Computed values

Formula & Symmetry & System & observed & Functional & Remark & Result \\
\hline
rhombohedral Al10CuTa & No. 148 & uniaxial strain ε = -2% along [0001] & - & DFT-PBEsol & - & mean transverse strain 0.696 % \\
SnGeO4 & - & two-dimensional structure, uniaxial strain ε_xx = -0.8%, x ∥ shortest lattice vector & - & DFT-PBE & - & electron affinity 5.65 eV \\
tetragonal TiHfPb2O6 & No. 123 & - & - & DFT-PBEsol & - & volume 13.0 Å³ per atom \\
In2YAlN4 & Fmm2 & - & - & PET-OMat-S+D3(BJ) (machine-learned potential) & - & volume 14.7 Å³ per atom \\
A15 SnV3 & - & ε_biax = +1.5% in the (001) plane & - & BLYP & - & density of states within about 0.2 eV of the Fermi level 1.438 states/eV per atom \\
MnFeGe4 & I422 & -2% biaxial strain in the (100) plane & - & DFT-PBEsol & - & lattice constant c 4.805 Å; density 8.206 g/cm³; mean distance to the nearest neighbour 2.461 Å; shortest distance from Ge to its first shell of neighbours 2.490 Å; longest distance from Ge to its first shell of neighbours 3.145 Å; strain normal to the (100) plane 0.936 % \\
Heusler AlMn2V & No. 225 & - & - & BLYP & doubtful & volume 12.7 Å³ per atom \\
CsCl-type thallium(I) iodide & No. 221 & - & - & rev-vdW-DF2 & - & shear modulus (Hill average) 9.52 GPa; Young's modulus (Hill average) 24.75 GPa; energy relative to the Cmcm structure 10.52 meV/atom; Poisson's ratio (Hill average) 0.300; longitudinal speed of sound in a polycrystal 2.123 km/s \\
MoFeNi2 & Pmmm & +1% biaxial strain in the (001) plane & - & DFT-PBEsol & - & longest distance from Fe to its first shell of neighbours 2.568 Å; strain normal to the (001) plane -0.643 % \\
orthorhombic AuInO & No. 67 & at p = 12 GPa & - & PBE+D3 & - & density of states within about 0.2 eV of the Fermi level 0.125 states/eV per atom \\
hexagonal AlN (aluminum nitride) & No. 194 & +1.5% strain along the [11-20] axis, no transverse cell relaxation & AlN (F-43m): smallest direct gap = 5.93 eV (film, spectroscopic ellipsometry) & GW (G₀W₀@PBE) & - & calculated smallest direct gap 6.521 eV \\
hcp ruthenium & - & - & - & DFT-PBE & without LO-TO splitting & highest zone-center phonon 254 cm⁻¹ \\
TlSe-type GaInSe2 & - & - & - & r2SCAN+rVV10 & doubtful: it includes the strain energy of another functional's geometry & energy relative to the Cm structure 61.61 meV/atom \\
Sr2HfZrO6 & P4/mmm & at 10 GPa & - & WC & doubtful & hole mass (harmonic mean over directions) 1.179 m_e \\
In2Ga3Sb3N8 & Pm & on the lattice of In2Ga3Al3N8 & - & DFT-r2SCAN & doubtful: the gap is so narrow that the bands may be inverted & electron effective mass 0.58 electron masses \\
MgCdSe2 & R3m & - & - & DFT-PBEsol & - & calculated band gap 1.40 eV \\